Simulation summary

ZnHgSSe (R3m) / GGA-PBEsol / volume per atom: 23.9 Å³ per atom
zinc-blende HgSe / PBE+D3(BJ) / volume per atom: 29.4 Å³ per atom [expt.: volume 28.07 Å³/atom (diffraction)]
In2PSb (P3m1) / PET-MAD-S 1.6 (machine-learned potential) / volume per atom: 30.1 Å³ per atom
Ga2NP (Amm2) / r2SCAN+rVV10 / volume per atom: 18.0 Å³ per atom
MgSrF4 (Cmc2_1) / GGA-PBE / volume per atom: 14.0 Å³ per atom [expt.: MgSrF4 (P21): volume 13.31 Å³/atom (298 K, diffraction)]
VK2S2O7 (P2_12_12) / PBE+U / volume per atom: 16.5 Å³ per atom
RbCdSb (P4/nmm), +2.4% biaxial strain in the (001) plane / rSCAN / volume per atom: 35.7 Å³ per atom
Tl2V3Sc3C2 (P-4m2) / GGA-PBE / volume per atom: 16.2 Å³ per atom
Ti2V3Ge3 (P6_3/mcm) / GGA-PBEsol / volume per atom: 14.6 Å³ per atom
Mg2KRbF6 (P4/mmm), (001) biaxial strain, ε = -2.4% / GGA-PBE / volume per atom: 13.5 Å³ per atom
MnAu (Pm-3m) / GGA-PBEsol (remark: not the ground state) / volume per atom: 15.7 Å³ per atom
GaIn3Se4 (I-42m) / r2SCAN meta-GGA / volume per atom: 27.2 Å³ per atom
GeTa2C2Sn (P3m1), (0001) biaxial strain, ε = +1% / DFT-LDA / volume per atom: 16.6 Å³ per atom
TaTiGaO6 (P4_2nm), at 2.5 GPa / MACE-MPA-0 (machine-learned potential) / volume per atom: 10.9 Å³ per atom
Ge3Si (P3m1) / GGA-PBE / volume per atom: 23.0 Å³ per atom
ZnMgO2 (P3m1), ordered P3m1 structure with 25% unlike-atom pairs / SevenNet-0 (machine-learned potential) / volume per atom: 12.3 Å³ per atom